We ran DFT (r2SCAN) on Mg3ZnO4 (No. 12) (pressure: 4.5 GPa) and found that its calculated lowest direct bandgap is 4.717 eV. We ran DFT (PBEsol) on MgGaAlSe3Te (P1) and found that its ε_s is 9.7. When wurtzite MnTe is calculated with hybrid DFT (HSE06) (remark: not the ground state), the cell volume per atom is 33.1 Å³/atom. As measured, MnTe (P63/mmc) has a volume of 25.25 Å³/atom (diffraction). We ran rVV10 on W4S7Se (No. 8) and found that its calculated energy gap is 0.92 eV. When YHfPt4Al2 (No. 187) is calculated with DFT (PBEsol), the min. optical phonon freq. at Γ (imag. as negative) is 66.14 cm^-1, the basal-plane resistivity due to electron-phonon scattering at room temperature is 17.47 μΩ cm, the phonon-limited resistivity along the c axis at room temperature is 44.04 μΩ cm, the total EPC strength λ is 0.380 and the conduction-electron mean free path at room temperature is 7.197 nm. When Ti2NiAu (No. 99) is calculated with DFT-LDA, the E_form is -0.41 eV per atom. When Hf3TaC4 (No. 47) is calculated with PET-OMat-S (machine-learned potential), the cell volume per atom is 12.2 Å³/atom. We ran hybrid DFT (HSE06) on RuPdP (No. 216) and found that its density of states within about 0.2 eV of the Fermi energy is 0.297 states/eV per atom and its average electron speed at the Fermi level is 9.311 10⁵ m/s. We ran DFT (r2SCAN) on V2Co (No. 140) and found that its ρ_0λ along c is 10.46 10⁻¹⁶ Ω m². When TiMnTe4 (P-3m1) is calculated with HISS, the net magnetization is 0.52 μB/atom. When MgCd2C3N6 (No. 12) is calculated with PBE0 (remark: doubtful: it includes the strain energy of another functional's geometry), the mixing enthalpy with respect to R-3m MgCN2 and R-3m CdCN2 is 4.194 meV atom⁻¹. When TaMoS3Te (No. 156) is calculated with HSE06+D3(BJ), the net magnetization is 0.15 μB/atom. When TiRhPtAl (No. 119) is calculated with DFT (PBEsol), the average electron speed at the Fermi level is 2.822 10⁵ m/s, the VRH shear modulus G is 84.21 GPa, the E_VRH is 223.6 GPa, the elastic stiffness constant C11 is 280.9 GPa, the elastic stiffness constant C12 is 192.6 GPa and the elastic stiffness constant C13 is 168.3 GPa. We ran DFT (r2SCAN) on CdIn4As4Se (No. 160) and found that its E_form is -0.46 eV per atom. When MoAg3 (No. 47) is calculated with SG4, the density of states within about 0.2 eV of the Fermi energy is 0.701 states/eV per atom. When LiMgAuSe2 (No. 49) is calculated with hybrid DFT (HSE06), the calculated lowest direct bandgap is 3.285 eV. When Ba2ZrTiN4 (No. 99) (+2.4% equibiaxial strain in (001)) is calculated with DFT (PBEsol), the min. optical phonon freq. at Γ (imag. as negative) is 76.25 cm^-1. We ran MACE-MPA-0 (machine-learned potential) on TaWN (No. 157) and found that its elastic stiffness constant C44 is 116.4 GPa, its ν_VRH is 0.333, its longitudinal wave speed c_L in a polycrystal is 4.984 km/s, its transverse sound velocity v_t of the polycrystalline aggregate is 2.493 km/s and its Debye temperature from elastic constants is 354.1 K. We ran MACE-MPA-0 (machine-learned potential) on Zr4SnPN2 (No. 187) and found that its elastic stiffness constant C44 is 102.9 GPa, its ν_VRH is 0.281, its longitudinal wave speed c_L in a polycrystal is 6.398 km/s, its transverse sound velocity v_t of the polycrystalline aggregate is 3.529 km/s and its Debye temperature from elastic constants is 461.7 K. When InGaTe2 (I4/mcm) (-0.5% uniaxial strain along [100]) is calculated with DFT (PBEsol) (remark: without LO-TO splitting), the ω_max(Γ) is 218 cm^-1. We ran WC on ZnPbP2 (I-42d) and found that its bulk modulus is 66 GPa. When InGa3Te3Se (No. 156) (+1.5% equibiaxial strain in (0001)) is calculated with DSH, the calculated lowest direct bandgap is 1.228 eV. We ran mBEEF on BeZnTe2 (No. 160) (+2.4% equibiaxial strain in (0001)) and found that its calculated lowest direct bandgap is 2.288 eV. When ZnAlInO4 (No. 74) is calculated with DFT (PBEsol) (remark: doubtful), the directionally averaged hole effective mass (harmonic mean) is 1.338 m₀.